[PBE0] Ca7Mg4AuO12 (space group Cm): mean atomic volume = 12.2 A^3/atom
[r²SCAN+rVV10] Na2Cu(C3H2O3N3)4·6H2O (space group P-1): mean atomic volume = 9.1 A^3/atom
[r²SCAN+rVV10] Ga2GeTe4 (space group I-4): mean atomic volume = 33.0 A^3/atom
[r²SCAN+rVV10] Li9Mg3Zn2 (space group Immm): mean atomic volume = 18.5 A^3/atom
[HSE06+D3] Bi10Se3 (space group R-3m): mean atomic volume = 30.7 A^3/atom
[r2SCAN] HfZr2Mn8Al (space group P3m1): mean atomic volume = 15.6 A^3/atom
[r2SCAN] YMnIr (space group Imma): mean atomic volume = 18.0 A^3/atom
[r2SCAN] rock-salt ScC (space group Fm-3m): mean atomic volume = 12.8 A^3/atom
[r²SCANh] Y3CoO6 (space group Cmc21): mean atomic volume = 13.2 A^3/atom
[HSE06] CuCdAlS3 (space group C222): mean atomic volume = 20.8 A^3/atom
[r2SCAN] Lu15ScV16O64 (space group I-4m2): mean atomic volume = 12.7 A^3/atom
[PBEsol] MAX-phase Mo2GaC: mean atomic volume = 13.0 A^3/atom
[r2SCAN] YSi2 (space group I4/mmm): mean atomic volume = 19.1 A^3/atom [measured: YSi2 (P6/mmm): volume = 17.71 Å³/atom (diffraction)]
[HSE06] Ca16N8SF7 (space group P-1): mean atomic volume = 16.2 A^3/atom
[r2SCAN] Co4Ni5 (space group I4/mmm): mean atomic volume = 10.6 A^3/atom
[r2SCAN] kappa-Al2O3: mean atomic volume = 9.0 A^3/atom [measured: volume = 8.97 Å³/atom (diffraction)]
[r²SCAN+rVV10] In2SnSe (space group P-3m1): mean atomic volume = 30.1 A^3/atom
[r2SCAN] La3Ni2Cu9 (space group Immm): mean atomic volume = 16.4 A^3/atom
[r2SCAN] Ta5GeSi2 (space group I4/mcm): mean atomic volume = 16.0 A^3/atom
[r2SCAN] half-Heusler MgCuSb (space group F-43m): mean atomic volume = 19.7 A^3/atom [measured: volume = 19.55 Å³/atom (diffraction)]
[r2SCAN] hercynite (FeAl2O4): mean atomic volume = 9.6 A^3/atom [measured: volume = 9.69 Å³/atom (diffraction)]
[r2SCAN] Ca4Fe9O17 (space group C2): mean atomic volume = 11.6 A^3/atom
[r²SCAN+rVV10] CaAgZn (space group C2/m): mean atomic volume = 21.4 A^3/atom
[r2SCAN] AcTe2S (space group Cmcm): mean atomic volume = 31.2 A^3/atom